{"compound": "C₄H₁₂Ag₂N₄O₈Pt", "space_group": "P2₁/c, monoclinic", "system": "external pressure of 0.5 GPa", "method": "HSE06+D3", "calculated VBM–CBM gap [eV]": 2.94}
{"compound": "Ti₂CoAl₄", "space_group": "Cm, monoclinic", "method": "HSE12s", "calculated VBM–CBM gap [eV]": 0.00}
{"compound": "BiSbSTe2", "space_group": "Imm2", "method": "PBEsol", "calculated VBM–CBM gap [eV]": 0.00}
{"compound": "Ba₂InSbO₆", "space_group": "P4/mmm, tetragonal", "method": "HSE06", "calculated VBM–CBM gap [eV]": 1.11}
{"compound": "InTa₃Bi₅", "space_group": "P6/mmm, hexagonal", "method": "M06-SX", "calculated VBM–CBM gap [eV]": 0.00}
{"compound": "Au₃Ge", "space_group": "Imm2, orthorhombic", "method": "PBEsol", "calculated VBM–CBM gap [eV]": 0.00}
{"compound": "TiIr5", "space_group": "F-43m", "system": "on the lattice of TiCo5", "method": "LDA", "calculated VBM–CBM gap [eV]": 0.00}
{"compound": "RuIrNi4Si6", "space_group": "Pmm2", "method": "PBEsol", "calculated VBM–CBM gap [eV]": 0.00}
{"compound": "C₁₂H₁₆NiO₂S₈", "space_group": "P-1, triclinic", "method": "evGW0@r2SCAN", "calculated VBM–CBM gap [eV]": 1.98}
{"compound": "Cu₂HgSnS₄", "space_group": "I-42m, tetragonal", "system": "external pressure of 6 GPa", "method": "HSE06", "calculated VBM–CBM gap [eV]": 0.88, "measured": "Cu2HgSnS4 (I-42m) at ambient pressure: optical gap = 0.9 eV (at an unstated temperature)"}
{"compound": "CoRu2Sb", "space_group": "Fm-3m", "system": "+1% biaxial strain in the (111) plane", "method": "HSE06", "calculated VBM–CBM gap [eV]": 0.00}
{"compound": "Zr2AuGa3", "space_group": "R-3m", "method": "MN12-SX", "calculated VBM–CBM gap [eV]": 0.00}